Calculated properties

Crystal & Symmetry & System & Method & Remark & Result & experiment \\
\hline
Ag$_{3}$Au$_{3}$O$_{4}$ & R$\bar{3}$m, no. 166 & +3.6% uniaxial strain along [0001] & DFT (LDA) & - & D(E) averaged from about 0.2 eV below to about 0.2 eV above E$_{F}$ 0.749 states/eV per atom & - \\
In$_{2}$Ga$_{3}$Al$_{2}$As$_{7}$ & R3m, no. 160 & - & DFT-r2SCAN & - & hole effective mass (harmonic mean over directions) 0.147 m_e & - \\
CaAgSn$_{2}$ & P4/nmm, no. 129 & on the lattice of CaAgBi2 & DFT-PBEsol & - & D(E) averaged from about 0.2 eV below to about 0.2 eV above E$_{F}$ 0.524 states/eV per atom & - \\
V5Tl & Cmmm & - & DFT-r2SCAN & - & calculated E$_{gap}$ 0.00 eV & - \\
In$_{3}$Bi$_{3}$Te$_{5}$Se & Cm, no. 8 & - & DFT-HSE06 & - & V/N 34.3 Å3/atom & - \\
Ba4SSe3 & Cmmm & - & PET-OMAD-S (machine-learned potential) & without LO-TO splitting & top zone-centre optical mode 168 cm⁻¹ & - \\
V$_{3}$C & Cmcm, no. 63 & - & DFT-r2SCAN & - & optical constant n at 193 nm 1.762 & - \\
In2AlGaSe6 & P1 & +2.25% uniaxial strain along [001] & DFT-r2SCAN & - & calculated lowest direct bandgap 1.451 eV & - \\
KLi$_{2}$LaBi$_{2}$ & P$\bar{3}$m1, no. 164 & - & DFT-r2SCAN & - & lowest ω$_{opt}$(Γ) (< 0 if imaginary) 62.06 cm⁻¹ & - \\
Ca2Ir4ZnSi3 & P-4m2 & - & DFT-HSE06 & - & formation energy per atom -0.88 eV/atom & - \\
Sn$_{2}$BiScSe$_{2}$S$_{3}$ & Cm, no. 8 & +2.4% biaxial strain in the (001) plane & PET-OMat-S (machine-learned potential) & - & V/N 28.5 Å3/atom & - \\
CaCdOS & P6$_{3}$mc, no. 186 & on the lattice of CaZnOS & MACE-MPA-0 (machine-learned potential) & - & compression modulus 109 GPa & - \\
YPd5Al2 & I4/mmm & - & PET-OMat-S (machine-learned potential) & - & formation energy per atom -0.93 eV/atom & - \\
ErAgTe2 & P-421m & at 4 GPa & mBEEF & - & total magnetic moment per atom 0.74 μB per atom & - \\
SO$_{2}$ & Aea2, no. 41 & at 0.5 GPa & HSE06+D3 & - & V/N 17.9 Å3/atom & SO2 (Aea2) at ambient pressure: volume 18.45 Å³/atom (143 K, diffraction) \\
Ni2Si3 & P-4c2 & - & DFT-PBEsol & - & D(E) averaged from about 0.4 eV below to about 0.4 eV above E$_{F}$ 0.388 states/eV per atom & - \\